Calculations on InAg3O2 [Cmce] (-1.5% biaxial strain in the (100) plane) with PET-OMat-S (machine-learned potential) (remark: doubtful: it relaxed to a cell whose proportions differ from the given one's by over 8%) yield a volume of 20.1 A^3/atom.
With DFT (LDA), we obtain for GaAlSb2 [P3m1] (-1.5% biaxial strain in the (11-20) plane) a volume of 27.5 A^3/atom.
With PET-MAD-S 1.6 (machine-learned potential), we obtain for orthorhombic Si2CGe [Pmn21] a volume of 14.7 A^3/atom.
Calculations on orthorhombic ScTaH2 [Pmmm] ((001) plane strained biaxially by -1.5%) with PET-OMat-S (machine-learned potential) yield a volume of 11.3 A^3/atom.
With r²SCAN+rVV10, we obtain for tetragonal CuSn2ZnO4 [P4mm] (under 2 GPa) a volume of 13.6 A^3/atom.
Calculations on rhombohedral ZrWN2 [R-3m] with PET-OMat-S (machine-learned potential) yield a volume of 11.1 A^3/atom.
With DFT-PBE, we obtain for rock-salt TiN [Fm-3m] a volume of 9.6 A^3/atom. Measurements on it find a volume of 9.51 Å³/atom (diffraction).
Calculations on PbZn4SeTe4 [R3m] with MACE-MPA-0 (machine-learned potential) yield a volume of 31.4 A^3/atom.
With DFT-r2SCAN, we obtain for rhombohedral TiZrO4 [R-3m] (under 20 GPa) a volume of 9.5 A^3/atom.
With PET-OMat-S (machine-learned potential), we obtain for orthorhombic Hg3SeTe2 [C222] a volume of 31.0 A^3/atom.
Calculations on monoclinic K2CuF4 [P21/c] with DFT-r2SCAN yield a volume of 16.0 A^3/atom. In the lab, K2CuF4 (I4/mmm) shows a volume of 15.64 Å³/atom (diffraction).
Calculations on KFeS2 [C2/c] with DFT-PBEsol yield a volume of 22.8 A^3/atom. Experimentally, KFeS2 (C2/c) has a volume of 24.80 Å³/atom (diffraction).
With PET-OMat-S (machine-learned potential), we obtain for monoclinic Mn2IrCo [C2/m] (under 2.5 GPa) (remark: not the ground state) a volume of 11.6 A^3/atom.
Calculations on tetragonal KScO2 [I41/amd] with DFT-PBEsol yield a volume of 13.8 A^3/atom.
Calculations on rhombohedral Al4C3 with MACE-MPA-0+D3(BJ) (machine-learned potential) yield a volume of 11.4 A^3/atom. Experiment gives it a volume of 11.42 Å³/atom (diffraction).
With MACE-MPA-0 (machine-learned potential), we obtain for rhombohedral TiSn3S8 [R-3m] a volume of 22.9 A^3/atom.
Calculations on orthorhombic AuBiNb2O6 [Pmm2] with DFT-PBEsol yield a volume of 13.0 A^3/atom.
With rigid-ion Morse (force field), we obtain for SnSi3O8 [Cmmm] a volume of 9.2 A^3/atom.
Calculations on cubic GaAs with DFT-PBEsol yield a volume of 22.7 A^3/atom. Experiment gives it a volume of 22.59 Å³/atom (diffraction).
With SevenNet-l3i5 (machine-learned potential), we obtain for TiWMoAl [F-43m] a volume of 15.7 A^3/atom.
With PET-OMat-S (machine-learned potential), we obtain for rhombohedral Na2ClI [R-3m] a volume of 28.8 A^3/atom.
Calculations on hexagonal WMoS2Te2 [P-6m2] with MACE-MPA-0+D3(BJ) (machine-learned potential) yield a volume of 20.8 A^3/atom.
Calculations on L12 LaSn3 with DFT-PBE yield a volume of 28.0 A^3/atom. Experimentally, it has a volume of 27.17 Å³/atom (diffraction).
With revPBE, we obtain for rock-salt VC [Fm-3m] a volume of 9.1 A^3/atom. In experiments on it, the volume is 9.14 Å³/atom (diffraction).
With RPBE, we obtain for Rh2NiCu2Al5 [C2/m] a volume of 14.4 A^3/atom.
With DFT-PBE, we obtain for orthorhombic CoAg [Cmmm] a volume of 14.8 A^3/atom.
With revTPSS, we obtain for NbWMo2 [P2/m] (-2% biaxial strain in the (001) plane) a volume of 15.7 A^3/atom.
Calculations on monoclinic Nb3AsP2 [Cm] (50% unlike-species pairs, Cm ordering) with DFT-PBEsol yield a volume of 16.1 A^3/atom.
With SevenNet-l3i5 (machine-learned potential), we obtain for cubic Fe2RuCd [Fm-3m] a volume of 14.7 A^3/atom.
With DFT-PBE, we obtain for tetragonal CdZnS2 [P-4m2] a volume of 22.9 A^3/atom.
Calculations on orthorhombic TaNb7P8 [Fmm2] with DFT-PBEsol yield a volume of 15.6 A^3/atom.
Calculations on InAl3P2As2 [Pm] (+0.8% biaxial strain in the (001) plane) with PBE+D3(BJ) yield a volume of 23.1 A^3/atom.